Computed values

MACE-MPA-0 (machine-learned potential) predicts that InGa5N6 (Cm) (+3% uniaxial strain along [100], other dimensions held) has an E_strain of 9.428 meV atom⁻¹ and an axial stress under uniaxial loading (tensile positive) of 7.983 GPa.
DFT-LDA predicts that Ti₂IrNiSi₂ (P2₁/m) ([001] axis strained uniaxially by +1.5%) (remark: doubtful: the average over energy may be far from the value at the Fermi level itself, and can even change the other way) has a N(E) within ~0.4 eV of EF of 0.675 states/eV per atom.
DFT (PBEsol) gives B2 RuAl (Pm-3m) an elastic modulus C44 of 136.4 GPa, a Poisson's ratio νH in the Hill approximation of 0.277, a speed of sound (longitudinal, polycrystalline) of 6.806 km/s, a transverse acoustic velocity vT in polycrystalline form of 3.782 km/s and a Debye temperature from elastic constants of 530.0 K. Measurements on it find a Poisson's ratio of 0.28 (polycrystal, experimental column of Table 8).
DFT-LDA predicts that TiPtSiGe (Pmc2₁) (+4.5% biaxial strain parallel to (001)) has a N(E) within ~0.2 eV of EF of 0.609 states/eV per atom.
GFN1-xTB (tight binding) gives Sn₃Si (P4̄m2) ([110] axis strained uniaxially by +1.6%) an E_strain of 1.016 meV atom⁻¹ and an axial stress under uniaxial loading (tensile positive) of 0.676 GPa.
MACE-MPA-0 (machine-learned potential) gives TiCoAl₂ (P4/mmm) a formation energy per atom of -0.5 eV atom⁻¹.
DFT (PBE) predicts that CsNiCl3-type CsCdBr₃ has a mean atomic volume of 37 A^3/atom. Experimentally, CsCdBr3 (P63mc) has a volume of 34.87 Å³/atom (293 K, diffraction).
SCAN gives Nb₅C₆ (P6₃/mcm) a theoretical energy gap of 0.0 eV.
PBEsol+D3(BJ) gives a 2D slab of BiSbS₃ (biaxial in-plane strain ε = +3%) (remark: doubtful) a VBM depth below vacuum of 6.1 eV.
DFT (PBEsol) gives Ta2NbN3 (P-6) (+1% biaxial strain in the (10-10) plane, other dimensions held) an E_strain of 5.062 meV atom⁻¹ and an average in-plane normal stress (+ tensile, − compressive) of 7.359 GPa.
PET-MAD-S 1.6+D3(BJ) (machine-learned potential) predicts that MgSnO₂ (P2₁/m) ([001], [010] shear strain component = +3.6%) has an E_strain of 4.184 meV atom⁻¹ and a shear stress σs of 2.325 GPa.
vdW-DF-cx gives TiGeO₄ (Pnc2) (lattice fixed to that of SnGeO₄) (remark: doubtful) a directional harmonic mean hole mass ⟨1/mh*⟩⁻¹ of 1.938 m_e.
DFT (PBE) gives Ba₃NbTi₂O₉ (P4/mmm) (remark: doubtful) a N(E) within ~0.4 eV of EF of 0.191 states/eV per atom.
DFT (PBE) predicts that rock-salt CrN ([111] axis strained uniaxially by -2%) (remark: not the ground state) has an average Fermi velocity of 2.216 10⁵ m/s, a degree of spin polarisation around EF of 70.18 %, a largest local spin magnetic moment μ_spin of 2.407 Bohr magnetons, an E_strain of 2.601 meV atom⁻¹ and an axial stress under uniaxial loading (tensile positive) of -4.637 GPa. In experiments on unstrained CrN (Fm-3m), the ordered moment is 2.4 μB (for Cr, in the orthorhombic phase below the Néel point, by neutron diffraction).
AM05 gives rock-salt TiC (Fm3̄m) a N(E) within ~0.2 eV of EF of 0.150 states/eV per atom, a shear modulus (VRH average) of 191.9 GPa, a Hill-averaged Young's modulus of 465.2 GPa, an elastic modulus C11 of 560.9 GPa, an elastic modulus C12 of 123.3 GPa and an elastic modulus C44 of 175.8 GPa. When it is measured, the shear modulus is 188 GPa (isotropic average), the Young's modulus is 462 GPa (298 K, average value), the C11 is 512 GPa (single crystal), the C12 is 113 GPa (NaCl structure) and the C44 is 178 GPa (single crystal, 298 K).
HSEsol predicts that a 2D slab of Zr₃SnS₈ has a VBM depth below vacuum of 7.1 eV.